First-principles data

BiScO₄ (space group P2/c, #13), (101) surface plane by r²SCAN => ionization energy 6.00 eV
Zn₃(AsO₄)₂ (space group Cmce, #64) by HSE06 => E_f -1.41 eV per atom
SrTi(BO3)2 (space group R-3) by HSE06 => computed smallest direct band-gap energy Eg,dir 4.98 eV
delafossite CuGaO₂ by HSE06 => computed smallest direct band-gap energy Eg,dir 3.79 eV, computed Eg (with SOC) 2.42 eV [observed: band gap 2.55 eV (powder, optical absorption); CuGaO2 (Pna21): optical gap 1.47 eV (at an unstated temperature, by diffuse reflectance, on a powder)]